First-principles data

## RhIr3Mn2Ta2 [Fmmm]
DFT-r2SCAN results
remark: doubtful: it relaxed to a cell whose proportions differ from the given one's by over 8%
ΔHf: -0.58 eV/atom

## LiCa4Al3N6 [Im-3m]
SCAN results
volume per atom: 15.8 Å³/atom

## AlGaTi4N2 [P-6m2]
PET-MAD-S 1.6 (machine-learned potential) results
ΔHf: -1.34 eV/atom

## CsHF2 [R-3m]
DFT-r2SCAN results
effective mass of electrons: 0.58 mₑ

## NbBiBa2O6 [C2/m]
GW (G0W0@r2SCAN) results
theoretical smallest direct gap: 3.053 eV
measured: NbBiBa2O6 (double perovskite, R-3): smallest direct gap 3.24 eV (film, UV-vis transmission and reflection)

## AgCu2 [Cmcm]
DFT-r2SCAN results
theoretical density: 9.653 g/cm³
mean distance to the closest neighbouring atom: 2.530 angstrom
unit-cell parameter b: 4.377 angstrom
length of lattice vector c: 4.286 angstrom
Ag-site bond length averaged over the 14 nearest neighbours: 2.809 angstrom

## TaC [Cmcm]
AM05 results
electronic density of states near the Fermi level (within about 0.2 eV): 0.272 states/eV per atom
mean carrier speed at the Fermi energy: 7.087 10⁵ m/s

## AuCd3Ba2Ge4 [C222]
DFT-r2SCAN results
lowest Γ-point phonon frequency excluding acoustic modes (imaginary reported as negative): 20.53 cm^-1

## Nb2SrO6 [C2/m]
DFT-PBEsol results
average ε∞: 4.170
mean long-wavelength refractive index: 2.042

## MgHe2TiF6 [Fm-3m]
DFT-PBEsol results
total (electronic + ionic) dielectric constant: 6.3

## Al3InSb4 [P3m1], ε_biax = +3% in the (11-20) plane
PBE0 results
volume per atom: 32.0 Å³/atom

## In2Zr6N [Fm-3m], using the Ti6In2N cell parameters
DFT-HSE06 results
electronic density of states near the Fermi level (within about 0.2 eV): 0.810 states/eV per atom

## CoLaSr [Cmcm]
DFT-HSE06 results
lowest Γ-point phonon frequency excluding acoustic modes (imaginary reported as negative): 30.08 cm^-1

## Zn2Ni2NbTi [P-3m1], [1-100] axis strained uniaxially by -2%
DFT-HSE06 results
volume per atom: 13.4 Å³/atom

## Ga2AlAg3Sc3Li3 [Imm2]
DFT-r2SCAN results
volume per atom: 16.6 Å³/atom

## TaSb2 [P4/nmm], on the lattice of HfSb2
vdW-DF-cx results
theoretical band gap Eg: 0.00 eV
measured: unstrained TaSb2 (C2/m): band gap 0 eV (a metal, no gap)